Simulation summary

Compound & Symmetry & Theory & Theoretical energy gap [eV] & observed \\
\hline
MgZn3O4 & P3m1 & HSE06@PBE & 2.99 & MgZn3O4 (alloy, P63mc): band gap 3.83 eV (film, optical absorption) \\